| formula | space group | case | experiment | theory | remark | result |
|---|---|---|---|---|---|---|
| B11 TiCu | - | (110) in-plane biaxial strain of +1.5% | - | LDA | - | density of electronic states g(E) within roughly 0.2 eV on either side of the Fermi level 0.589 states/eV per atom; mean magnitude of the group velocity on the Fermi surface 3.963 10⁵ m/s; E_strained − E_unstrained 4.641 meV/atom |
| Na2NiSi2O6 | #43 | - | - | PBE+U | - | magnetization M 0.18 Bohr magnetons per atom |
| CsO3Cl | #31 | (100) in-plane biaxial strain of +1.5% | unstrained CsO3Cl (R3m): density 3.57 g/cm³ | PBE | - | cell parameter a 6.483 Å; b-axis lattice constant 4.780 Å; length of lattice vector c 7.003 Å; crystal density 3.311 g/cm^3; average nearest-neighbour interatomic distance 1.869 Å; min. Cl–1NN distance 1.510 Å |
| ordered MoS1.75Se0.25 | #8 | (100) in-plane biaxial strain of +0.8% | - | PBE+D3(BJ) | - | volume 17.8 Å^3/atom |
| ordered GaP0.25As0.75 | #38 | - | GaP0.25As0.75 (alloy, F-43m): band gap 1.72 eV (film, photoluminescence) | B3LYP | - | theoretical minimum vertical band gap 1.896 eV |
| wurtzite magnesium oxide | #186 | 6 GPa | - | PW91 | - | electron band mass 0.36 m₀ |
| NiFe | C2/m | -0.8% uniaxial strain along [001] | - | PBE | - | theoretical band gap 0.00 eV |
| Ti2N2O | Cmc21 | -3% biaxial strain in the (100) plane | - | r2SCAN | - | largest N–ligand distance in the first coordination shell 1.912 Å |
| silicon carbide | #187 | (0001) in-plane biaxial strain of +1.2% | unstrained SiC (3C, F-43m): smallest direct gap 6.0 eV (298 K) | LDA | - | theoretical minimum vertical band gap 1.575 eV |
| CsTi3VO9 | #31 | - | - | r2SCAN | - | max. atomic spin moment ms 0.000 μB |
| Nb2Se5 | #65 | - | - | PBEsol | doubtful: it includes the strain energy of another functional's geometry | E_f -0.35 eV per atom |
| calcium copper titanate | #204 | - | ordered moment 0.796 μB (for Cu, at 2 K, by neutron diffraction, on a single crystal) | WC | - | max. atomic spin moment ms 0.000 μB |